HSE06 predicts that Ca3Re2O7 (I4/mmm) (remark: doubtful: it includes the strain energy of another functional's geometry) has a formation energy of -2.1 eV per atom.
r²SCAN gives monoclinic BaAu₂SiS₃Se (C2, #5) (C2 chemical order, 50% hetero-pairs) a formation energy of -1.0 eV per atom.
r²SCAN gives rhombohedral Mo₃Rh₂Cu₃ (R32, #155) a formation energy of 0.2 eV per atom.
BEEF-vdW predicts that triclinic Zn₄Sn₄PNAs₆ (P1, #1) (remark: doubtful: it includes the strain energy of another functional's geometry) has a formation energy of -0.1 eV per atom.
r²SCAN predicts that tetragonal Ba₄CuAgAu₂O₈ (I4/mmm, #139) has a formation energy of -1.7 eV per atom.
BEEF-vdW predicts that monoclinic Co₂Fe₂Ni₃ (Cm, #8) (remark: doubtful: it includes the strain energy of another functional's geometry) has a formation energy of 0.0 eV per atom.
PET-OMat-S (machine-learned potential) predicts that hexagonal VNbCo₆ (P6̄m2, #187) has a formation energy of -0.2 eV per atom.
PET-OMat-S (machine-learned potential) gives rhombohedral Au₂CuSn₄ (R3̄m, #166) a formation energy of -0.1 eV per atom.
Experimentally, NaO4Cl (Cmcm) has a formation enthalpy of -383.3 kJ/mol, or -0.6621 eV/atom (298.15 K, evaluated thermochemical table). r²SCAN+D4 gives tetragonal NaO₄Cl (P4₂/nmc, #137) (remark: doubtful: it includes the strain energy of another functional's geometry) a formation energy of -0.6 eV per atom.
MACE-MPA-0 (machine-learned potential) gives tetragonal LiGaSnSe₄ (I4̄, #82) a formation energy of -0.7 eV per atom.
LDA predicts that monoclinic NbPt (P2/m, #10) (remark: doubtful: it includes the strain energy of another functional's geometry) has a formation energy of -0.7 eV per atom.
LDA gives hexagonal Pd₂Sn (P6₃/mmc, #194) (remark: doubtful: it includes the strain energy of another functional's geometry) a formation energy of -0.5 eV per atom.